crystal & space group & system & theory & remark & top zone-centre optical mode [1/cm] & lab value \\
\hline
ZnTiGa2 & P4/mmm & - & r2SCAN & without LO-TO splitting & 277 & - \\
Kr & P6₃/mmc & at 1 GPa & rVV10 & without LO-TO splitting & 86 & - \\
RhPt₅ & Cmmm & +1.5% isotropic strain within the (010) plane & r2SCAN & without LO-TO splitting & 191 & - \\
gurimite (Ba₃V₂O₈) & - & at 12 GPa & PBEsol & without LO-TO splitting & 911 & - \\
LiAgSO4 & I-4 & - & MACE-MPA-0 (machine-learned potential) & without LO-TO splitting & 1010 & - \\
tetragonal perovskite BaPbO₃ & - & +2% isotropic strain within the (100) plane & PBEsol & without LO-TO splitting & 568 & - \\
o-HfO₂ & Pca2₁ & - & r2SCAN & without LO-TO splitting & 752 & HfO2 (P21/c): highest zone-centre phonon = 773 cm⁻¹ (Raman scattering) \\
CdZn3S3Te & Cm & - & Stillinger-Weber (force field) & without LO-TO splitting & 436 & - \\
CdPb₂Sn₂Te₅ & Imm2 & - & SevenNet-l3i5 (machine-learned potential) & without LO-TO splitting & 118 & - \\
CsO₃Cl & R3m & - & r2SCAN & without LO-TO splitting & 915 & - \\
La₃AuS₆ & P-1 & -1.2% isotropic strain within the (001) plane & HSE06 & without LO-TO splitting & 355 & - \\
Li2SnO3 & Cmmm & +2.4% uniaxial strain along [100] & r2SCAN & without LO-TO splitting & 638 & - \\